First-principles data

r2SCAN run on trigonal Co2Ni3Cu [P-3m1, no. 164], (0001) surface, 18.2 Å thick finished: ⟨dNN⟩ = 2.450 Å, geometric slab thickness excluding atomic radii = 16.40 Å, closest atom–atom distance = 2.431 Å
HISS+SOC run on orthorhombic AgCNS, point defect Te_S, on 1 of 8 sublattice sites finished: theoretical width of the largest electronic gap close to EF = 3.615 eV, theoretical energy gap between occupied and unoccupied states = 3.615 eV; vs experiment: AgCNS (C2/c): band gap 3.4 eV (powder, nanostructure, diffuse reflectance)
PET-OMat-S+D3(BJ) (machine-learned potential) run on monoclinic ordered Cs0.75Rb0.25SnBi [Cm, no. 8] finished: compression modulus = 21 GPa
r²SCAN+SOC run on CsCl-type LaTl [Pm-3m, no. 221] finished: electronic DOS in a window of about ±0.2 eV centered on the Fermi energy = 0.780 states/eV per atom, mean magnitude of the group velocity on the Fermi surface = 3.009 10⁵ m/s
SCAN run on cubic ordered Mg0.25Cd0.75Se [P-43m, no. 215] finished: mean atomic volume = 27.9 Å^3/atom
PBEsol run on SmBi2O4Br [P4/mmm], neutral Br vacancy, 32-atom cell finished: electronic DOS in a window of about ±0.4 eV centered on the Fermi energy = 0.762 states/eV per atom, electron spin polarization in an energy window around EF = 96.74 %, net magnetic moment of the simulation cell (spin only) = 20.61 μB, maximum local spin moment = 5.068 μB
AM05 run on rock-salt magnesium selenide, point defect Te_Mg, on 1 of 27 sublattice sites (remark: doubtful: it includes the strain energy of another functional's geometry) finished: energy of substitution = 4.58 eV
HSE12 run on monoclinic LaMnF5 [C2/c, no. 15], neutral point defect Va_F (next to 1 Mn), 28 atoms per supercell (remark: not the ground state) finished: theoretical width of the largest electronic gap close to EF = 2.615 eV, theoretical energy gap between occupied and unoccupied states = 1.995 eV, net magnetic moment of the simulation cell (spin only) = 19 μB, maximum local spin moment = 4.444 μB
r²SCAN+rVV10 run on monoclinic Sr2PbSnO6 [P21/c, no. 14] finished: hole effective mass mh* harmonically averaged over directions = 2.166 m_e
r²SCAN+rVV10 run on tetragonal ordered Rb0.5Li0.5Cl [P4/nmm, no. 129], neutral point defect Va_Rb, 32 atoms per supercell (remark: doubtful: the moment doesn't fit the electron count, so bands are partly filled on this k-mesh) finished: net magnetic moment of the simulation cell (spin only) = 0.557 μB, maximum local spin moment = 0.047 μB
revTPSS run on trigonal FeC6Sn2N6 [P-3, no. 147], sheet, 2-layer-thick film finished: valence band maximum below the vacuum level = 5.39 eV
r2SCAN run on NbMoS2Se2, point defect P_S (next to 1 Mo and 2 Nb) in a sheet, on 1 of 12 sublattice sites (remark: doubtful) finished: work function = 5.66 eV
PBEsol run on monoclinic Ca3Zn2Ge4 [C2/m, no. 12], (010) surface, 4.2 Å thick finished: electronic DOS in a window of about ±0.2 eV centered on the Fermi energy = 0.566 states/eV per atom
PBEsol run on monoclinic TiNb10 [C2/m, no. 12] (remark: without LO-TO splitting) finished: maximum zone-center phonon frequency (no LO-TO splitting) = 213 1/cm
HSE06 run on CrAl7 [Fm-3m], neutral Al vacancy (next to 10 Al and 2 Cr), 32-atom cell finished: electronic DOS in a window of about ±0.4 eV centered on the Fermi energy = 0.325 states/eV per atom, electron spin polarization in an energy window around EF = 14.14 %, maximum local spin moment = 3.708 μB
r²SCAN+SOC run on orthorhombic La2Pd3AuSb4 [C222, no. 21] finished: electronic DOS in a window of about ±0.4 eV centered on the Fermi energy = 0.362 states/eV per atom
SevenNet-0 (machine-learned potential) run on trigonal Ba2SrSb2 [P-3m1, no. 164] finished: mean atomic volume = 44.0 Å^3/atom
HSE06 run on monoclinic Cd3Se2Te [Cc, no. 9], (010) surface, 7.6 Å thick finished: electron affinity (EA) = 3.93 eV
r2SCAN run on rhombohedral Yb3Pd4 [R-3, no. 148], neutral point defect Yb_Pd (site 1 of 3), 28 atoms per supercell finished: electronic DOS in a window of about ±0.4 eV centered on the Fermi energy = 0.331 states/eV per atom
PET-OMat-S (machine-learned potential) run on orthorhombic Ta2CN [Cmc21, no. 36], neutral point defect C_N, 32-atom host supercell, chemical potentials taken from the elemental phases finished: energy of formation = 2.23 eV
r2SCAN run on Ba3SrNb2O9 [P-3m1], Hf substituting for Nb, 1 in 4 finished: unit-cell parameter a = 5.974 Å, unit-cell edge length c = 7.684 Å, average nearest-neighbor distance at the 3-coordinate dopant site = 2.035 Å, lattice volume change on a per-atom basis = 1.034 %
SG4 run on rhombohedral FrICl2 [R-3m, no. 166] finished: theoretical minimum direct band gap = 2.621 eV
PBEsol run on cubic LaSc2O4 [Fd-3m, no. 227], neutral point defect Sc_La, 56 atoms per supercell finished: electronic DOS in a window of about ±0.4 eV centered on the Fermi energy = 0.406 states/eV per atom
r2SCAN run on RbLiZnSe2 [I-4m2] finished: polycrystalline shear modulus in the Voigt-Reuss-Hill approximation = 18.21 GPa, aggregate Young's modulus Y (VRH) = 45.15 GPa, elastic modulus C11 = 70.02 GPa, elastic modulus C12 = 9.07 GPa, elastic modulus C13 = 14.89 GPa, elastic modulus C33 = 45.41 GPa